Simulation summary

Compound, Symmetry, Case, Functional, Theoretical E_gap [eV], measured
AgIn2Ga3S4Se4, P2, -, OFR2, 0.4, -
SrMg2Ag3, P6/mmm, -, HSEsol, 0.0, -
CoInO4, P21/c, -, DFT (PBEsol), 0.0, -
Sr2PtO4, Imma, -, DFT (PBEsol), 0.9, -
HfIrSi2, Pmn21, -, hybrid DFT (HSE06), 0.0, -
SrTiPd2Al, I-4m2, at the lattice parameters of SrScPd2Al, LAK, 0.0, -
In2O3, C2/m, at the lattice parameters of Sc2O3, GW (G₀W₀@PBEsol), 2.4, "unstrained In2O3 (cubic bixbyite, Ia-3): optical gap 3.75 eV"
Hf3Zr2TiAu3Cu3, Cmm2, -, vdW-DF-cx, 0.0, -
Cs2SCl4IBr, I4mm, -, DD-r2SCANH, 3.3, -
GaAl5N6, P3m1, -, DD-RSH-CAM, 4.9, -
GaAlB2N4, Cm, "-2.4% (100) biaxial strain, out-of-plane dimension fixed", hybrid DFT (HSE06), 5.3, -
ordered SiSe0.5S1.5, C2, -, DFT (r2SCAN), 3.3, -
K2CaCdSb2, P-4m2, -, DD-r2SCANH, 1.7, -
L10 TaIr, -, +0.5% [100] uniaxial strain, LAK, 0.0, -
Fe6Al3VSi2, Cmmm, -, hybrid DFT (HSE06), 0.0, -
Ti2WRu, Fm-3m, -, hybrid DFT (HSE06), 0.0, -
TiPt2Se4Te2, P-3m1, -1% [11-20] uniaxial strain, v2-sregTM, 0.0, -
Ta2NbRu, Fm-3m, -, hybrid DFT (HSE06), 0.0, -
α-N, Pa-3, -, B1WC, 9.3, "N2 (Pa-3): optical gap 8.5 eV (film, 6 K, VUV absorption)"
2H-WS2, P63/mmc, +3.6% shear strain between [0001] and [11-20], r2SCAN+D3(BJ), 1.1, "unstrained WS2 (P63/mmc): band gap 1.4 eV (bulk, indirect)"
PbLaAgSeTe2, Cmcm, -, BLYP, 1.1, -
Ti2PtPdGa2, P-6m2, at 12 GPa, hybrid DFT (HSE06), 0.0, -
SrPdF6, Fm-3m, +3% biaxial strain in the (001) plane, HSEsol, 4.5, -
Mg2SnSiN4, I-42m, -, mTASK, 2.6, -